Compound & Space group & Case & Method & Remark & Result & experiment \\
\hline
Nb1 O4 Y1 & Cmmm & - & AM05 & - & calculated E$_{g}$ 2.18 eV & Nb1 O4 Y1 (monoclinic fergusonite, C2/c): band gap 4.55 eV (powder, UV-vis diffuse reflectance) \\
Br4 Mg1 Zn1 & C2/m & freestanding sheet, 1 layer & PBEsol+D3(BJ) & - & electron affinity 3.70 eV & - \\
As1 Ga2 Sb1 (11-20) surface & P3m1 & 10.6 Å film & LAK & doubtful: it includes the strain energy of another functional's geometry & surface formation energy 0.47 J/m^2 & - \\
Hf3 N4 Ti1 & R-3m & C-for-N substitution ($\mathrm{C_{N}}$) (next to 6 Hf), 25% C & PBEsol & - & density of states N(E) averaged over approximately E$_{F}$ ± 0.4 eV 0.310 states/eV per atom & - \\
Pt3 Se8 V1 & P-3m1 & freestanding sheet, 2 layers & PBE+D3(BJ) & - & energy of cleavage 0.72 J/m^2 & - \\
Au2Ge2Te5 & P-3m1 & (11-20) surface, 8.4 Å film & PBE & - & surface formation energy 0.25 J/m^2 & - \\
Sb3GaSeS3Te2 & Cm & - & rev-vdW-DF2 & - & heat of formation -0.28 eV per atom & - \\
Ge1 Se4 Sn1 & P2/m & freestanding sheet, 3 layers & LDA & doubtful & density of states N(E) averaged over approximately E$_{F}$ ± 0.2 eV 0.136 states/eV per atom & - \\
S3 Sb4 Te3 & - & freestanding sheet & HSE06@PBE & - & electron affinity 4.53 eV & - \\
Cl9 Cs3 P2 & P-3m1 & neutral Cs vacancy defect ($\mathrm{Vac_{Cs}}$) (site 2 of 2), 28-atom cell & r2SCAN & - & average outward relaxation of the first-neighbor shell around the defect -0.048 Å; displacement d$_{max}$ of the most displaced host atom 0.172 Å & - \\
Br1 Co2 P1 (11-20) surface & P-6m2 & 9.6 Å film & PBEsol & - & average nearest-neighbor distance ⟨d$_{NN}$⟩ 2.211 Å; slab thickness between the outermost nuclei 9.412 Å; shortest interatomic distance d$_{min}$ 2.120 Å & - \\
Co2 Cu1 Na1 O4 & P-1 & - & revPBE & - & calculated E$_{g}$ 0.49 eV & - \\
SnGe4C & P3m1 & Sb substituting for Sn, 1 in 4 & PBE & doubtful: it includes the strain energy of another functional's geometry & energy of substitution 0.02 eV & - \\
In1 Mg4 Sb1 & R-3m & Ge-for-Sb substitution ($\mathrm{Ge_{Sb}}$), 1 in 4 & rSCAN & - & density of states N(E) averaged over approximately E$_{F}$ ± 0.4 eV 0.181 states/eV per atom & - \\
CsCl-type ScCd (110) surface & - & 9.9 Å film & PBEsol & - & vacuum work function 3.93 eV & - \\
ThCr2Si2-type SrCo$_{2}$P$_{2}$ (101) surface & - & 10.6 Å film & PBEsol & - & surface formation energy 1.31 J/m^2 & - \\
As1 Ga3 P2 (010) surface & Imm2 & 5.8 Å film & PBEsol & doubtful: the gap is so narrow that the bands may be crossed or inverted & calculated smallest valence-to-conduction band gap at the same k-point 0.869 eV & - \\
C2 Ge1 Si2 Sn1 (11-20) surface & P3m1 & 7.1 Å film & PBE & - & ionisation energy 4.34 eV & - \\
TiMoN & I41md & (110) surface, 5.9 Å film & optB88-vdW & - & vacuum work function 3.76 eV & - \\
Pd1 S1 Se1 & P2$_{1}$2$_{1}$2$_{1}$ & - & PBE & doubtful: it includes the strain energy of another functional's geometry & heat of formation -0.25 eV per atom & - \\
Br3 Cl3 Cs2 Ti1 & R3m & - & r2SCAN+rVV10 & - & lowest optical-branch frequency at the BZ center (negative for an imaginary mode) 49.49 cm⁻¹ & - \\
In1 N2 Sc1 & - & thin (110)-oriented layer, about 9 Å thick ({100} on the underlying cubic axes) & PBEsol & - & lattice parameter a 4.553 Å; lattice parameter b 4.607 Å; average nearest-neighbor distance ⟨d$_{NN}$⟩ 2.212 Å; separation of the outermost nuclei along the surface normal 6.918 Å & - \\
As1 Hg3 I1 S1 Se3 & P6$_{3}$mc & freestanding sheet, 2 layers & PBEsol+D3(BJ) & doubtful & electron affinity 3.83 eV & - \\
Al1 Bi2 Fe1 O6 & R3 & Pb-for-Bi substitution ($\mathrm{Pb_{Bi}}$) (site 2 of 2), 1 in 6 & PBE & - & maximum site-projected spin moment 3.948 Bohr magnetons & - \\
Ge3 O8 Si1 & P2/m & N-for-O substitution ($\mathrm{N_{O}}$) (site 3 of 4), 6.25% N & PBE & - & lattice parameter a 4.437 Å; lattice parameter b 2.860 Å; c 8.891 Å; average distance from the dopant site to its 3 nearest neighbors 1.892 Å; lattice volume change on a per-atom basis 0.924 % & - \\
LiGaS2 & R3m & - & PBEsol & - & lattice parameter a 3.791 Å; c 19.26 Å; crystal density 2.926 g/cm³; mean S–neighbor distance (4 nearest neighbors) 2.354 Å & LiGaS2 (Pna21): density 2.94 g/cm³ (calculated X-ray density) \\
rhombohedral perovskite LaGaO$_{3}$ & - & neutral Ga antisite on the La site ($\mathrm{Ga_{La}}$), 30-atom cell & HSE06@PBE & - & calculated widest gap in the density of states around E$_{F}$ 3.665 eV; calculated energy separation between the highest filled and lowest empty states 3.665 eV & undoped LaGaO3 (orthorhombic perovskite, Pnma): band gap 4.4 eV \\
L10 NiFe & P4/mmm & (110) surface, 5.3 Å film & PBE & - & density of states N(E) averaged over approximately E$_{F}$ ± 0.2 eV 1.013 states/eV per atom; spin polarisation of the electronic states near the Fermi level -67.57 %; maximum site-projected spin moment 2.938 Bohr magnetons & - \\
Al5 Mg1 (010) surface & C2/m & 7.3 Å film & r2SCAN & - & surface formation energy 0.97 J/m^2 & - \\
As1 H5 O10 P2 & P-1 & - & PBE0@PBE & - & calculated E$_{g}$ 7.27 eV & - \\
C1 Mg1 Ni3 & Pm-3m & B-for-C substitution ($\mathrm{B_{C}}$), 1 in 8 & r2SCAN & doubtful & density of states N(E) averaged over approximately E$_{F}$ ± 0.4 eV 0.643 states/eV per atom & - \\
Mg3 O4 Zn1 (11-20) surface & R-3m & 7.5 Å film & HSE06 & - & electron affinity 2.81 eV & - \\